{"compound": "rhombohedral HfNSiZr", "space_group": "R3m", "method": "DFT-PBEsol", "electronic density of states near the Fermi level (within about 0.2 eV) [states/eV per atom]": 0.443, "avg. Fermi velocity vF [10⁵ m/s]": 5.775}
{"compound": "monoclinic BIn₃N₄", "space_group": "Pm", "method": "DFT-HSE06", "computed E_gap [eV]": 1.0}
{"compound": "hexagonal Mn₂Ta", "space_group": "P6₃/mmc", "system": "biaxially strained by +1.6% in the (0001) plane, cell otherwise fixed", "method": "DFT-PBEsol", "remark": "without LO-TO splitting", "highest-frequency Γ mode without LO–TO splitting [cm^-1]": 292}
{"compound": "cubic Mn₄Ni₃Pd", "space_group": "Im3̄m", "system": "pressure: 12 GPa", "method": "DFT (LDA)", "V/N [Å³/atom]": 11}
{"compound": "rhombohedral AgF₄Li₃", "space_group": "R3̄m", "method": "DFT-PBEsol", "conduction-band effective mass [m_e]": 1.45}
{"compound": "tetragonal Co₂Fe₅MnPt₂", "space_group": "P4/mmm", "method": "DFT-PBEsol", "V/N [Å³/atom]": 12}
{"compound": "rutile (titanium dioxide)", "method": "Buckingham (force field)", "remark": "without LO-TO splitting", "highest-frequency Γ mode without LO–TO splitting [cm^-1]": 870, "lab value": "highest zone-centre phonon 24.78 THz (rutile, B2g mode, Raman scattering)"}
{"compound": "Co9S8", "space_group": "Fm-3m", "method": "LAK", "computed E_gap [eV]": 0.0, "lab value": "band gap 0 eV (metallic, no gap)"}
{"compound": "In2Ga3AlSb6", "space_group": "P3m1", "method": "DFT-r2SCAN", "bulk modulus [GPa]": 49}
{"compound": "8H-ZnS", "space_group": "P63mc", "method": "Stillinger-Weber (force field)", "V/N [Å³/atom]": 20, "lab value": "volume 19.71 Å³/atom (8-layer polytype, diffraction)"}
{"compound": "orthorhombic FeMnNi₂", "space_group": "Pmmm", "method": "MACE-MPA-0 (machine-learned potential)", "V/N [Å³/atom]": 12}
{"compound": "WTa3Se4Te4", "space_group": "P3m1", "method": "rVV10", "V/N [Å³/atom]": 25}